DFT results

We ran r²SCAN on the Ba-Au-Zn compound BaAu2Zn (R-3m, no. 166) and found that its magnitude of the Zn quadrupole coupling constant is 20.8 MHz and its maximum zinc nuclear quadrupole resonance (NQR) frequency is 6.23 MHz.

When Cs2Rb3PuO6 (cesium rubidium plutonium oxide) (C2/m, no. 12) is calculated with r²SCAN+U, the Pu 5f orbital occupancy per atom is 4.7, the DOS-weighted average of E − E_VBM over occupied Pu 5f states is -1.44 eV, the O 2p orbital occupancy per atom is 4.8 and the DOS-weighted average of E − E_VBM over occupied O 2p states is -1.37 eV.

We ran r²SCAN on Fe2Pt (Pnma) and found that its intraband plasma frequency is 4.90 eV, its root mean square (RMS) electron velocity on the Fermi surface is 4.82 ×10⁵ m/s, its ρ0λ product is 13.6 ×10⁻¹⁶ Ω m², its min. plasma freq. is 4.47 eV, its maximum plasma frequency is 5.12 eV and its resistivity–mean free path product along the best axis is 13.0 ×10⁻¹⁶ Ω m².

We ran r²SCAN on the V-Fe-Pd compound VFe2Pd6 (C2/m, no. 12) and found that its formation energy is -0.19 eV atom⁻¹.

When BaIr5Si3 (barium iridium silicide) (Cmcm, no. 63) is calculated with r²SCAN, the imaginary part of the interband dielectric function at 3 eV is 14 and the imaginary part of the interband dielectric function at 5 eV is 6.3.

We ran r²SCAN on CaY2CuAu2In3 (Amm2, no. 38) and found that its EFG tensor eigenvalue Vzz for Cu is 2.63 ×10²¹ V/m², its asymmetry parameter of the electric field gradient at Cu is 0.04, its magnitude of the Cu quadrupole coupling constant is 14.0 MHz and its maximum copper nuclear quadrupole resonance (NQR) frequency is 7.01 MHz.

We ran r²SCAN+rVV10 on ZrSe3 (zirconium selenide) (P2_1/m, no. 11) and found that its mean Zr Bader volume is 13.2 Å^3 and its mean Se Bader volume is 27.7 Å^3.

When La2MnPt3Si4 (P-4m2) is calculated with r²SCAN (remark: metallic, and in good metals electrons carry most of the heat), the bulk/shear modulus ratio is 2.06, the P-wave velocity VP is 4.85 km s⁻¹, the transverse sound velocity is 2.63 km s⁻¹, the mean sound speed is 2.93 km s⁻¹, the Debye temperature (ΘD) is 331 K and the minimum phonon thermal conductivity is 0.81 W m-1 K-1.

We ran r²SCAN on Ta5V5Ga6 (Pm) and found that its mean Ta Bader volume is 17.1 Å^3, its mean V Bader volume is 11.4 Å^3 and its mean Ga Bader volume is 16.8 Å^3.

We ran r²SCAN+rVV10 shifted to the HSE06 gap on RbLiSrCl4 (rubidium lithium strontium chloride) (P2_1/m, no. 11) and found that its energy at which direct absorption first reaches 1 per micrometre is 6.74 eV, its calculated E_onset − Eg is 0.32 eV, its energy at which direct absorption first reaches 10 per micrometre is 7.47 eV, its direct-transition absorption coefficient α(589 nm) is 0.00 per μm and its theoretical maximum power conversion efficiency of a 0.5 μm thick solar cell from direct absorption is 0.0 %.

We ran r²SCAN+U on KCo(HCO2)3 (C2/c, no. 15) and found that its volume per atom is 11.7 Å³ per atom. In experiments on KCo(HCO2)3 (C2/c), the volume is 11.83 Å³/atom (293 K, diffraction).

We ran r²SCAN+U+rVV10 on In2CrF6 (C2/m) and found that its magnitude of the Cr quadrupole coupling constant is 1.71 MHz and its maximum chromium nuclear quadrupole resonance (NQR) frequency is 0.911 MHz.

We ran r²SCAN on the Ni-In-Sn compound Ni4InSn6 (I-42m, no. 121) and found that its ⟨q_Bader⟩(Ni) is -0.38 e, its ⟨q_Bader⟩(In) is 0.25 e and its ⟨q_Bader⟩(Sn) is 0.21 e.

We ran r²SCAN on the Rh-Zn-In compound Rh2ZnIn (Fm-3m, no. 225) and found that its Rh-4d N(EF) per eV per Rh atom is 0.49, its Zn-3d N(EF) per eV per Zn atom is 0.010, its In-5s N(EF) per eV per In atom is 0.031 and its In-5p N(EF) per eV per In atom is 0.14.

When C14H12O10Pb2S2 (P2_1/c, no. 14) is calculated with r²SCAN+rVV10, the hole mass 14° off the ab-plane normal is 1.5 m_0, the hole effective mass mh* at 14° from [100] is 5.1 m_0 and the effective hole mass parallel to b is 45 m_0.

We ran r²SCAN on the La-Ni-Sn compound LaNi5Sn2 (Immm, no. 71) and found that its shortest Ni–Ni distance is 2.36 Å, its nearest-neighbour Ni–Sn distance is 2.51 Å and its nearest-neighbour La–Ni distance is 3.07 Å.

When KNaTl2I4 (potassium sodium thallium iodide) (P2/m, no. 10) is calculated with r²SCAN+rVV10, the E_above_hull is 26 meV atom⁻¹, the cohesive energy (E_coh) is 2.70 eV atom⁻¹, the density ρ is 5.06 g/cc and the formation energy with SOC is -1.078 eV atom⁻¹.

We ran r²SCAN on La2Rh2Al3 (C2/m) and found that its imaginary part of the interband dielectric function at 3 eV is 13 and its imaginary part of the interband dielectric function at 5 eV is 6.9.

We ran r²SCAN+rVV10 on RbNaThBr6 (rubidium sodium thorium bromide) (P-31c, no. 163) and found that its formation energy is -1.93 eV atom⁻¹.

When Y8SiTe4Se3 (R-3m) is calculated with r²SCAN+rVV10, the C11 is 126 GPa, the C12 is 36.9 GPa, the C13 is 52.8 GPa, the C33 is 114 GPa, the C44 is 59.0 GPa and the C14 is -23.5 GPa.

When Cs2TlPaF8 (cesium thallium protactinium fluoride) (I-4m2, no. 119) is calculated with r²SCAN, the E_above_hull is 19 meV atom⁻¹, the cohesive energy (E_coh) is 4.84 eV atom⁻¹, the density ρ is 5.55 g/cc and the formation energy with SOC is -3.430 eV atom⁻¹.

We ran r²SCAN+rVV10 on RbTlZrTe3 (rubidium thallium zirconium telluride) (P2_1/m, no. 11) and found that its volume per atom is 35.1 Å³ per atom.

We ran HSE06 on the Rh-Ir-Pd compound RhIrPd (P-3m1, no. 164) and found that its calculated band gap Eg is 0.00 eV.

When RbGePo3 (P-1, no. 2) is calculated with r²SCAN+rVV10, the Po 6p orbital occupancy per atom is 4.3 and the DOS-weighted average of E − E_VBM over occupied Po 6p states is -2.17 eV.